First-principles data

In4AlP2As3 (Imm2), neutral As-on-In antisite (site 3 of 4), 30-atom cell by RS-DDH → calculated largest gap near E_F 0.774 eV, calculated HOMO-LUMO gap 0.774 eV
CrPO5 (Cc, monoclinic) by HSEsol → calculated largest gap near E_F 3.336 eV, calculated HOMO-LUMO gap 3.336 eV, maximum spin magnetic moment on a single atom 0.900 μ_B
Hg2NiTeO6 (R-3, rhombohedral) by HSE06 (remark: not the ground state) → calculated largest gap near E_F 1.781 eV, calculated HOMO-LUMO gap 1.781 eV, maximum spin magnetic moment on a single atom 1.771 μ_B
Tl3BS3 (P21/m, monoclinic), Co_B, 1/4 substitution by HSE06 → calculated largest gap near E_F 1.286 eV, calculated HOMO-LUMO gap 1.286 eV, total magnetic moment per cell 4 μ_B, maximum spin magnetic moment on a single atom 2.607 μ_B
FeSb4 (C2, monoclinic), Ru_Fe, 1/6 substitution by PBEsol → calculated largest gap near E_F 0.205 eV, calculated HOMO-LUMO gap 0.205 eV
H8CdC4N6S4 (P-1, triclinic), S_C^{×} (2-fold site), periodic cell with 46 atoms by HSE06+D3(BJ) → calculated largest gap near E_F 3.061 eV, calculated HOMO-LUMO gap 3.061 eV
KBa2BiO (P4/mmm, tetragonal), V_K^{×}, periodic cell with 40 atoms by r2SCAN → calculated largest gap near E_F 0.594 eV, calculated HOMO-LUMO gap 0.000 eV
Sc8Cu8PO15 (P3m1, trigonal) by HSE06 → calculated largest gap near E_F 2.205 eV, maximum spin magnetic moment on a single atom 0.286 μ_B
BaSi2-type SrGe2 by TPSSh → calculated largest gap near E_F 0.825 eV, calculated HOMO-LUMO gap 0.825 eV
rhombohedral perovskite KNbO3, Bi_Nb, 1/7 substitution by HSE06 → calculated largest gap near E_F 3.203 eV, calculated HOMO-LUMO gap 3.203 eV
Al2O3 (P63/mmc, hexagonal), V_Al^{×} (6-fold site), periodic cell with 40 atoms by r2SCAN+D3(BJ) → calculated largest gap near E_F 4.680 eV, calculated HOMO-LUMO gap 0.000 eV [experiment: undoped Al2O3 (phase not stated): band gap = 8.8 eV]
alpha-SrTa2O6 by evGW@r2SCAN → calculated largest gap near E_F 5.351 eV, calculated HOMO-LUMO gap 5.351 eV [experiment: band gap = 4.4 eV (powder, diffuse-reflection absorption spectroscopy)]